Computed values

[GGA-PBE] diamond cubic Si: Poisson's ratio from the Hill-averaged bulk and shear moduli = 0.216, theoretical Vickers hardness (H_v, empirical model) = 9.379 GPa, polycrystalline longitudinal sound velocity = 8.685 km/s, polycrystalline transverse sound velocity = 5.228 km/s, elastic Debye temperature θ_D = 628.7 K [lab value: Poisson's ratio = 0.279, Knoop hardness = 1150 kgf/mm² (cubic, 298 K), longitudinal speed of sound = 9 km/s (anisotropic), transverse speed of sound = 5.35 km/s (298 K, isotropic average from elastic moduli), Debye temperature = 645 K (single crystal, 280 K)]
[r²SCAN] NaCl-type MgSe: Poisson's ratio from the Hill-averaged bulk and shear moduli = 0.217, polycrystalline longitudinal sound velocity = 5.560 km/s, polycrystalline transverse sound velocity = 3.342 km/s, elastic Debye temperature θ_D = 402.8 K
[GGA-PBEsol] NaTl₃ (space group #221): Poisson's ratio from the Hill-averaged bulk and shear moduli = 0.366, polycrystalline longitudinal sound velocity = 2.078 km/s, polycrystalline transverse sound velocity = 0.955 km/s, elastic Debye temperature θ_D = 106.7 K
[GGA-PBE] Ga₃N₄Y (space group #221), lattice fixed to that of ScGa₃N₄ (remark: doubtful): Poisson's ratio from the Hill-averaged bulk and shear moduli = 0.277, polycrystalline longitudinal sound velocity = 7.860 km/s
[GGA-PBE] KNaO (space group #216): Poisson's ratio from the Hill-averaged bulk and shear moduli = 0.388
[GGA-PBE] tetragonal rutile O₂Sn: Poisson's ratio from the Hill-averaged bulk and shear moduli = 0.291 [lab value: Poisson's ratio = 0.29 (298 K)]
[GGA-PBEsol] Cu3GaN (space group Pm-3m): Poisson's ratio from the Hill-averaged bulk and shear moduli = 0.392, polycrystalline longitudinal sound velocity = 4.954 km/s, polycrystalline transverse sound velocity = 2.088 km/s, elastic Debye temperature θ_D = 306.9 K
[GFN1-xTB (tight binding)] rock salt AgBr, input structure in space group P21/m: Poisson's ratio from the Hill-averaged bulk and shear moduli = 0.407, polycrystalline longitudinal sound velocity = 3.341 km/s, polycrystalline transverse sound velocity = 1.322 km/s, elastic Debye temperature θ_D = 152.2 K [lab value: Poisson's ratio = 0.398 (rock salt, 298 K, Hill average of single-crystal constants, ultrasonic pulse), longitudinal speed of sound = 3.06 km/s (low temperature, LA phonon velocity near zone centre), Debye temperature = 150 K]
[GGA-PBEsol] B1 InN, lattice fixed to that of ScN: Poisson's ratio from the Hill-averaged bulk and shear moduli = 0.295, polycrystalline longitudinal sound velocity = 7.169 km/s, polycrystalline transverse sound velocity = 3.866 km/s, elastic Debye temperature θ_D = 574.6 K [lab value: unstrained InN (P63mc): Debye temperature = 660 K (calorimetric, fit over narrow temperature range, heat capacity Debye fit)]
[PBEsol+D3] ordered CdTe₀.₂₅Se₀.₇₅ (space group #215): Poisson's ratio from the Hill-averaged bulk and shear moduli = 0.390, polycrystalline longitudinal sound velocity = 3.612 km/s, polycrystalline transverse sound velocity = 1.534 km/s, elastic Debye temperature θ_D = 168.1 K
[GGA-PBEsol] BaSrHf2O6 (space group Fm-3m): Poisson's ratio from the Hill-averaged bulk and shear moduli = 0.245, polycrystalline longitudinal sound velocity = 6.319 km/s, polycrystalline transverse sound velocity = 3.673 km/s, elastic Debye temperature θ_D = 502.8 K
[GGA-PBEsol] OZn (space group #225), lattice fixed to that of NiO: Poisson's ratio from the Hill-averaged bulk and shear moduli = 0.359, polycrystalline longitudinal sound velocity = 7.466 km/s, polycrystalline transverse sound velocity = 3.499 km/s, elastic Debye temperature θ_D = 570.2 K [lab value: unstrained OZn (P63mc): longitudinal speed of sound = 6.4 km/s (300 K), Debye temperature = 419 K (298 K, from elastic constants, sound velocities); unstrained OZn (zincite, P63mc): Poisson's ratio = 0.357, transverse speed of sound = 2.803 km/s (polycrystal, 298 K, 99% dense, ultrasonic interferometry)]
[DFT-LDA] AlCNi₃ (space group #221): Poisson's ratio from the Hill-averaged bulk and shear moduli = 0.340, polycrystalline longitudinal sound velocity = 7.178 km/s, polycrystalline transverse sound velocity = 3.531 km/s, elastic Debye temperature θ_D = 546.9 K
[PBE+SOC] rock salt NSc (space group #225): Poisson's ratio from the Hill-averaged bulk and shear moduli = 0.190, polycrystalline longitudinal sound velocity = 9.780 km/s, polycrystalline transverse sound velocity = 6.050 km/s, elastic Debye temperature θ_D = 880.6 K [lab value: Debye temperature = 721 K]
[r²SCAN] sphalerite-type CdSe: Poisson's ratio from the Hill-averaged bulk and shear moduli = 0.368, polycrystalline longitudinal sound velocity = 3.622 km/s, polycrystalline transverse sound velocity = 1.657 km/s, elastic Debye temperature θ_D = 181.1 K [lab value: CdSe (P63mc): Poisson's ratio = 0.38 (polycrystal, 295 K, from pulse-echo speeds of sound), longitudinal speed of sound = 3.86 km/s (300 K), transverse speed of sound = 1.622 km/s (polycrystal, 295 K, ultrasonic pulse-echo), Debye temperature = 181 K]
[r²SCAN] cubic MoO₃Sr (space group #221): Poisson's ratio from the Hill-averaged bulk and shear moduli = 0.305, polycrystalline longitudinal sound velocity = 7.227 km/s, polycrystalline transverse sound velocity = 3.824 km/s, elastic Debye temperature θ_D = 547.5 K [lab value: Debye temperature = 510 K (polycrystal, 89% dense, from elastic constants, ultrasonic pulse-echo sound speeds)]
[GGA-PBE] MgTe (space group #216): Poisson's ratio from the Hill-averaged bulk and shear moduli = 0.336, polycrystalline longitudinal sound velocity = 3.722 km/s, polycrystalline transverse sound velocity = 1.848 km/s, elastic Debye temperature θ_D = 189.8 K
[BLYP+D3(BJ)] SiSr₂ (space group #225), lattice fixed to that of Ca₂Si: Poisson's ratio from the Hill-averaged bulk and shear moduli = 0.400, polycrystalline longitudinal sound velocity = 4.592 km/s, polycrystalline transverse sound velocity = 1.875 km/s, elastic Debye temperature θ_D = 206.1 K
[r²SCAN] cubic Br₃CsPb: Poisson's ratio from the Hill-averaged bulk and shear moduli = 0.310, polycrystalline longitudinal sound velocity = 2.704 km/s, polycrystalline transverse sound velocity = 1.418 km/s, elastic Debye temperature θ_D = 135.8 K
[GFN1-xTB (tight binding)] TaSi3Ge4 (space group P-43m): Poisson's ratio from the Hill-averaged bulk and shear moduli = 0.388, polycrystalline longitudinal sound velocity = 4.525 km/s, polycrystalline transverse sound velocity = 1.935 km/s, elastic Debye temperature θ_D = 229.3 K
[GGA-PBEsol] Cs₂F₆Sn (space group #225): Poisson's ratio from the Hill-averaged bulk and shear moduli = 0.326, polycrystalline longitudinal sound velocity = 2.609 km/s, polycrystalline transverse sound velocity = 1.325 km/s, elastic Debye temperature θ_D = 162.5 K
[LAK] NaCl-type AgCl: Poisson's ratio from the Hill-averaged bulk and shear moduli = 0.413, polycrystalline longitudinal sound velocity = 3.327 km/s, polycrystalline transverse sound velocity = 1.279 km/s, elastic Debye temperature θ_D = 152.0 K [lab value: Poisson's ratio = 0.413 (rock salt, 300 K, Hill average of single-crystal constants, ultrasonic pulse), longitudinal speed of sound = 3.132 km/s (rock salt, 293 K, Hill average of single-crystal constants, ultrasonic pulse), transverse speed of sound = 1.194 km/s (rock salt, 295 K, Hill average of single-crystal elastic constants, ultrasonic pulse), Debye temperature = 183 K (298 K, calorimetric, fitted to room-temperature data)]
[optB86b-vdW] L12 Al₃Sc: Poisson's ratio from the Hill-averaged bulk and shear moduli = 0.187, polycrystalline longitudinal sound velocity = 7.707 km/s, polycrystalline transverse sound velocity = 4.782 km/s, elastic Debye temperature θ_D = 609.1 K [lab value: Poisson's ratio = 0.22 (L1_2, 298 K)]
[PW91] Br₂Sr (space group #225), lattice fixed to that of SrCl₂: Poisson's ratio from the Hill-averaged bulk and shear moduli = 0.391, polycrystalline longitudinal sound velocity = 4.111 km/s, polycrystalline transverse sound velocity = 1.737 km/s, elastic Debye temperature θ_D = 190.0 K